* antifluorite Rb2O: GGA-PBEsol (remark: without LO-TO splitting) maximum zone-center phonon frequency (no LO-TO splitting) 176 1/cm
* ordered Mg0.75Zn0.25O in Pm: GGA-PBEsol (remark: without LO-TO splitting) maximum zone-center phonon frequency (no LO-TO splitting) 548 1/cm
* ordered Sn0.6Si0.4 in Imm2, under uniaxial strain of -1% in the [010] direction: GGA-PBEsol (remark: without LO-TO splitting) maximum zone-center phonon frequency (no LO-TO splitting) 376 1/cm
* BaCa2Br6 in P-31m, +1.2% uniaxial strain along [0001]: HSE06 hybrid DFT (remark: without LO-TO splitting) maximum zone-center phonon frequency (no LO-TO splitting) 206 1/cm
* PdNiP in P-62m, on the lattice of PdNiAs: r2SCAN meta-GGA (remark: without LO-TO splitting) maximum zone-center phonon frequency (no LO-TO splitting) 294 1/cm
* TaCr2 in Fd-3m: PET-OMAD-S (machine-learned potential) (remark: without LO-TO splitting) maximum zone-center phonon frequency (no LO-TO splitting) 372 1/cm
* monoclinic NiP2 in C2/c, ε_biax = +3% in the (010) plane, all other strains zero: PET-OMat-S (machine-learned potential) (remark: without LO-TO splitting) maximum zone-center phonon frequency (no LO-TO splitting) 423 1/cm
* MgZn2SSe2 in I-4m2: PET-OMAD-S (machine-learned potential) (remark: without LO-TO splitting) maximum zone-center phonon frequency (no LO-TO splitting) 334 1/cm
* RbYSnBr6 in P312: r2SCAN meta-GGA (remark: without LO-TO splitting) maximum zone-center phonon frequency (no LO-TO splitting) 193 1/cm
* 1T-TaS2: DFT-LDA (remark: without LO-TO splitting) maximum zone-center phonon frequency (no LO-TO splitting) 380 1/cm; vs measured: TaS2 (2H, P63/mmc): highest zone-centre phonon 400 cm⁻¹ (Raman spectroscopy)
* CaF2-type PtAl2: HSE12s (remark: without LO-TO splitting) maximum zone-center phonon frequency (no LO-TO splitting) 297 1/cm
* purple plague (AuAl2) in Fm-3m, -1.5% biaxial strain in the (111) plane, other dimensions held: PET-OMat-S (machine-learned potential) (remark: without LO-TO splitting) maximum zone-center phonon frequency (no LO-TO splitting) 255 1/cm
* BeZn2Te3 in P3m1, under 1 GPa pressure: LDA+U (remark: without LO-TO splitting) maximum zone-center phonon frequency (no LO-TO splitting) 485 1/cm
* Sr4GeS5 in I4, under 1 GPa pressure: HSE06 hybrid DFT (remark: without LO-TO splitting) maximum zone-center phonon frequency (no LO-TO splitting) 276 1/cm
* BaAg2SiSe4 in I-42m, +1% isotropic strain within the (001) plane: HISS (remark: without LO-TO splitting) maximum zone-center phonon frequency (no LO-TO splitting) 430 1/cm
* Na2CdO2 in I4/mmm: PBEsol+D3 (remark: without LO-TO splitting) maximum zone-center phonon frequency (no LO-TO splitting) 631 1/cm
* TiNH in F-43m, [001], [110] shear strain component = +3%: r2SCAN meta-GGA (remark: without LO-TO splitting) maximum zone-center phonon frequency (no LO-TO splitting) 1223 1/cm
* HfZrMoN2 in R3m: GGA-PBEsol (remark: without LO-TO splitting) maximum zone-center phonon frequency (no LO-TO splitting) 560 1/cm
* LaCoNiAs2 in I-4m2, -3% uniaxial strain along [001], other dimensions held: HSE06 hybrid DFT (remark: doubtful; without LO-TO splitting) maximum zone-center phonon frequency (no LO-TO splitting) 229 1/cm
* VTa5Pt2 in P-4m2: GGA-PBEsol (remark: without LO-TO splitting) maximum zone-center phonon frequency (no LO-TO splitting) 271 1/cm
* ScIrCoGa in F-43m: r2SCAN meta-GGA (remark: without LO-TO splitting) maximum zone-center phonon frequency (no LO-TO splitting) 293 1/cm
* Cs2RbRhCl6 in Fm-3m, [110], [001] shear strain component = +4.5%: r2SCAN meta-GGA (remark: without LO-TO splitting) maximum zone-center phonon frequency (no LO-TO splitting) 323 1/cm
* CsK2InCl6 in R3, -2% biaxial strain in the (0001) plane: GGA-PBEsol (remark: without LO-TO splitting) maximum zone-center phonon frequency (no LO-TO splitting) 264 1/cm
* NbRuSi in P-6m2, ε_biax = +3% in the (10-10) plane, all other strains zero: rev-vdW-DF2 (remark: without LO-TO splitting) maximum zone-center phonon frequency (no LO-TO splitting) 337 1/cm